{"formula": "BeCdSi₂P₄", "sg": "I-4", "xc": "PET-OMat-S (machine-learned potential)", "polycrystalline shear modulus in the Voigt-Reuss-Hill approximation [GPa]": 50.09, "VRH-averaged elastic modulus E [GPa]": 124.9, "second-order elastic constant C11 [GPa]": 130.7, "second-order elastic constant C12 [GPa]": 57.11, "second-order elastic constant C13 [GPa]": 59.88, "second-order elastic constant C33 [GPa]": 126.0}
{"formula": "demicheleite-(Br) (BiSBr)", "case": "under biaxial strain of -3% in the (100) plane", "xc": "PET-OMAD-S+D3(BJ) (machine-learned potential)", "strain-induced change in total energy [meV/atom]": 11.24, "direction-averaged in-plane stress σip (positive for tension) [GPa]": -2.623}
{"formula": "Zn3SeTe2", "sg": "I-4m2", "xc": "PBE", "remark": "without LO-TO splitting", "top zone-centre optical mode [1/cm]": 200}
{"formula": "TiCrB₃", "sg": "Cmcm", "xc": "SevenNet-0 (machine-learned potential)", "volume per atom [Å³/atom]": 8.7}
{"formula": "WOSe", "sg": "P-6m2", "xc": "optB88-vdW", "remark": "without LO-TO splitting", "top zone-centre optical mode [1/cm]": 659}
{"formula": "K₅Sr₂As₃", "sg": "I4/mmm", "xc": "PBE", "remark": "doubtful: the gap is so narrow that the bands may be inverted", "hole conductivity effective mass (directional harmonic mean) [m0]": 0.378}
{"formula": "Al₃PAsSb", "sg": "P3m1", "xc": "PET-MAD-S 1.6 (machine-learned potential)", "remark": "without LO-TO splitting", "top zone-centre optical mode [1/cm]": 415}
{"formula": "PtAl", "sg": "P3m1", "xc": "PBE", "volume per atom [Å³/atom]": 15.5}
{"formula": "ordered Ge₀.₃₇₅Si₀.₆₂₅", "sg": "Pmm2", "case": "under biaxial strain of +2% in the (001) plane", "xc": "GFN1-xTB (tight binding)", "lowest q = 0 optical phonon frequency ν_opt (minus sign if imaginary) [1/cm]": 72.96}
{"formula": "ordered TaAs₀.₅P₀.₅", "sg": "P-6m2", "case": "25% unlike-species pairs, P-6m2 ordering", "xc": "r2SCAN", "density of states within about 0.4 eV of the Fermi energy [states/eV per atom]": 0.166}
{"formula": "Zr₃NbC₄", "sg": "R-3m", "case": "under biaxial strain of +2% in the (0001) plane, other dimensions fixed", "xc": "r2SCAN", "nearest-neighbor distance averaged over all atoms [angstrom]": 2.343, "shortest C–neighbor distance in the first coordination shell [angstrom]": 2.306, "longest C–neighbour distance in the first coordination sphere [angstrom]": 2.383}
{"formula": "MoSnS₃Se", "sg": "P3m1", "case": "at the lattice parameters of MoReS₃Se", "xc": "TPSS", "density of states within about 0.4 eV of the Fermi energy [states/eV per atom]": 0.272}
{"formula": "Ti3GeO8", "sg": "P2", "case": "on the lattice of Sn3GeO8", "xc": "LAK", "hole conductivity effective mass (directional harmonic mean) [m0]": 2.257}
{"formula": "cubic BaTiO₃", "sg": "Pm-3m", "xc": "PET-OMAD-S (machine-learned potential)", "polycrystalline shear modulus in the Voigt-Reuss-Hill approximation [GPa]": 110.2, "VRH-averaged elastic modulus E [GPa]": 272.1, "second-order elastic constant C11 [GPa]": 295.9, "second-order elastic constant C12 [GPa]": 108.0, "second-order elastic constant C44 [GPa]": 122.6, "experimental value": "Young's modulus = 120 GPa (cubic, ceramic, above Tc), C11 = 214 GPa (cubic), C12 = 140 GPa (cubic), C44 = 108 GPa (cubic, single crystal, paraelectric phase); BaTiO3 (P4mm): shear modulus = 37 GPa (298 K)"}
{"formula": "Ti5W3C4", "sg": "R3m", "xc": "PBEsol", "volume per atom [Å³/atom]": 12.6}
{"formula": "AlBiFe₂O₆", "sg": "R3", "case": "-0.75% axial strain in the [0001] direction", "xc": "SCAN", "electron effective mass [m0]": 1.70}
{"formula": "ordered Sc₀.₅In₀.₅N", "sg": "R-3m", "case": "under biaxial strain of +1% in the (10-10) plane", "xc": "PBE", "strain perpendicular to the (10-10) plane [%]": -0.582}
{"formula": "ordered Ge₀.₃Si₀.₇", "sg": "Cm", "case": "-1.2% axial strain in the [100] direction", "xc": "PBE", "theoretical E_gap [eV]": 0.35, "experimental value": "Ge0.3Si0.7 (alloy, amorphous): optical gap = 1.5 eV (film, hydrogenated (a-Si1-xGex:H))"}
{"formula": "Y₂CN", "sg": "R-3m", "xc": "PBE", "second-order elastic constant C13 [GPa]": 85.10, "second-order elastic constant C33 [GPa]": 240.3, "second-order elastic constant C44 [GPa]": 85.88, "VRH Poisson's ratio": 0.275, "isotropic aggregate VP [km s⁻¹]": 6.600, "transverse elastic wave velocity in the polycrystal [km s⁻¹]": 3.675}
{"formula": "Hg4MgSeTe4", "sg": "R3m", "xc": "PET-OMAD-S (machine-learned potential)", "second-order elastic constant C44 [GPa]": 8.77}
{"formula": "ordered AlP₀.₅As₀.₅", "sg": "Pm", "xc": "PBEsol", "ρ [g/cm3]": 3.058, "nearest-neighbor distance averaged over all atoms [angstrom]": 2.402}
{"formula": "Ti2Pt2GeSi", "sg": "P-4m2", "case": "+1.5% biaxial strain in the (001) plane", "xc": "r2SCAN", "lowest q = 0 optical phonon frequency ν_opt (minus sign if imaginary) [1/cm]": 113.6}
{"formula": "Zn₂GaAl₃O₈", "sg": "Cm", "case": "under biaxial strain of +1.5% in the (001) plane", "xc": "PBEsol+D3(BJ)", "hole conductivity effective mass (directional harmonic mean) [m0]": 1.463}
{"formula": "SrCuOS", "sg": "Pm", "case": "[100] axis strained by -3%, remaining dimensions unchanged", "xc": "MACE-MPA-0 (machine-learned potential)", "strain-induced change in total energy [meV/atom]": 5.367, "uniaxial stress (tension positive) [GPa]": -3.196}
{"formula": "ZrNi4Zn", "sg": "F-43m", "case": "-0.8% uniaxial strain along [001]", "xc": "PBEsol", "density of states within about 0.2 eV of the Fermi energy [states/eV per atom]": 0.615, "strain-induced change in total energy [meV/atom]": 0.493, "uniaxial stress (tension positive) [GPa]": -1.317}
{"formula": "SrSb₂O₆", "sg": "P-31m", "case": "at the lattice parameters of CaSb₂O₆", "xc": "r2SCAN", "theoretical smallest valence-to-conduction band gap at the same k-point [eV]": 4.127}
{"formula": "YScN2", "sg": "P4/mmm", "xc": "PBEsol", "second-order elastic constant C44 [GPa]": 141.2}
{"formula": "ZrSi₂C₃", "sg": "P3m1", "xc": "PET-MAD-S 1.6 (machine-learned potential)", "second-order elastic constant C44 [GPa]": 18.26, "VRH Poisson's ratio": 0.337}
{"formula": "InB₄P₅", "sg": "R3m", "xc": "rev-vdW-DF2", "enthalpy of formation [eV atom⁻¹]": -0.22}
{"formula": "tetragonal HfO₂", "xc": "SevenNet-0 (machine-learned potential)", "volume per atom [Å³/atom]": 11.3, "experimental value": "HfO2 (P21/c): volume = 11.53 Å³/atom (diffraction)"}
{"formula": "Cr₃MnSi₄", "sg": "R3", "case": "under biaxial strain of +1.6% in the (0001) plane", "xc": "PBE", "theoretical E_gap [eV]": 0.00}
{"formula": "NbTa3Si4", "sg": "Pmmm", "xc": "r2SCAN", "volume per atom [Å³/atom]": 15.7}